Simulation summary

Calculations on PdAu6In (space group Fmmm, #69) with DFT (LDA) yield an average DOS within approximately ±0.4 eV of the Fermi level of 0.330 states/eV per atom.
With DFT (r2SCAN), we obtain for Al_Si in PtSi2 (space group Pnnm, #58) (1 in 16) a cell parameter a of 5.682 Å, a unit cell dimension b of 6.039 Å, a lattice constant c of 2.807 Å, an average nearest-neighbor distance at the 6-coordinate dopant site of 2.598 Å and a volume change per atom of 0.477 %.
Calculations on Fe6Ga2B (space group P-62m, #189) with DFT (r2SCAN) yield a magnetic moment per atom of 1.67 μ_B/atom.
With WC, we obtain for ScTe4 (space group P4/mcc, #124) (remark: doubtful: it includes the strain energy of another functional's geometry) a formation enthalpy of -0.57 eV per atom.
Calculations on As substituting for Si in Cu2ZnSiSe4 (space group Pmn21) (1 in 4) with vdW-DF2 yield a calculated width of the largest electronic gap close to EF of 0.758 eV and a calculated energy gap between occupied and unoccupied states of 0.000 eV. As measured, Cu2ZnSiSe4 (Pmn21) has a band gap of 2.35 eV (roughly, a direct gap, at room temperature, by electrolyte electroreflectance, on a single crystal).
With DFT (r2SCAN), we obtain for neutral Ir_Y (5-fold site) in Y5Ir3 (space group Cc, #9) (32-atom cell) an avg. 1NN radial relaxation around the defect (+ outward, − inward) of 0.152 Å and a largest displacement of a host atom of 0.629 Å.
With hybrid DFT (HSE06), we obtain for neutral V_Na in CsNa2As (space group Pmmn, #59) (32-atom cell, from the pure elements) (remark: doubtful: it includes the strain energy of another functional's geometry) a formation energy E_f of 1.29 eV.
With PBEsol+DMFT, we obtain for Ru2Ir3Co2 (space group C2/m, #12) a largest screened d-shell local moment in the paramagnetic phase of 0.546 μ_B, a largest instantaneous d-shell moment m_inst of 1.603 μ_B and a quasiparticle mass enhancement 1/Z of 1.484.
With hybrid DFT (HSE06), we obtain for a (110) slab of Hf4MoPd (space group P4/mmm, #123) (11.7 Å film) a calculated band gap of 0.00 eV.
Calculations on a (10-11) slab of Ru3Co2Ni2 (space group R-3m, #166) (8.9 Å film) with DFT-PBEsol yield a γ_surf of 2.90 J/m².
With hybrid DFT (HSE06), we obtain for KScTi2O6 (space group C2/c) a minimum atomic pair distance r_min of 1.781 Å.
Calculations on Ti2In2AgAl3 (space group Pmmm) with vdW-DF-C09 (remark: doubtful: it includes the strain energy of another functional's geometry) yield a ΔH_mix relative to Ti2Ag3Al3 (Pmmm) and Ti2In3Al3 (Pmmm) of -78.12 meV atom⁻¹.
With DFT-PBEsol, we obtain for Ag_Fe in FeIn2Se4 (space group I-42m, #121) (1 in 5) an average DOS within approximately ±0.4 eV of the Fermi level of 0.314 states/eV per atom, a DOS spin polarization near EF of -75.03 %, a total spin moment ms of the cell of 17 μ_B and a maximum site-projected spin moment of 3.260 μ_B.
Calculations on neutral V_Al (site 7 of 7) in Al7P6As (space group R3m, #160) (56-atom cell, from the pure elements) with DFT-PBEsol yield a formation energy E_f of 4.82 eV.
With PBEsol+D3(BJ), we obtain for rutile-type SiO2 a calculated width of the largest electronic gap close to EF of 5.520 eV and a calculated energy gap between occupied and unoccupied states of 5.520 eV. Experimentally, it has an optical gap of 8.75 eV (single crystal, 290 K, optical absorption threshold).
With hybrid DFT (HSE06), we obtain for a (100) slab of Ag2Te2Se (space group C2/m, #12) (10.4 Å film) an average DOS within approximately ±0.2 eV of the Fermi level of 0.304 states/eV per atom.
Calculations on Sr4SiGeO8 (space group Pc, #7) with DFT-PBEsol yield an average volume per atom of 14.2 Å³/atom.
Calculations on a (100) slab of Ti2W2CN (space group I-4m2, #119) (6.3 Å film) with optPBE-vdW yield an electron work function of 4.21 eV.
Calculations on neutral V_Cl (site 1 of 2) in orthorhombic perovskite CsPbCl3 (40-atom cell, from the pure elements) with DFT-PBEsol (remark: doubtful) yield a formation energy E_f of 3.19 eV.
Calculations on neutral V_Ti (next to 6 Ge, 3 Ni and 1 Pt) in Ti3Pt2NiGe3 (space group P3m1, #156) (36-atom cell, from the pure elements) with rev-vdW-DF2 (remark: doubtful: it includes the strain energy of another functional's geometry) yield a formation energy E_f of 4.29 eV.
Calculations on NbMnRuIr (space group F-43m, #216) with SevenNet-l3i5 (machine-learned potential) (remark: without LO-TO splitting) yield an ω_max(Γ) of 171 cm-1.
Calculations on a sheet of MgV2Cl6 (space group C2/m) (2 layers) with rVV10 (remark: not the ground state) yield a magnetic moment per atom of 0.67 μ_B/atom.
Calculations on the (001) surface of YNi2Zn4 (space group P42/mnm) (6.0 Å film) with DFT-PBEsol yield a γ_surf of 1.56 J/m².
Calculations on Mn2PtAg (space group F222, #22) with DFT (r2SCAN) yield an average DOS within approximately ±0.4 eV of the Fermi level of 0.411 states/eV per atom, a DOS spin polarization near EF of -34.29 % and a maximum site-projected spin moment of 4.226 μ_B.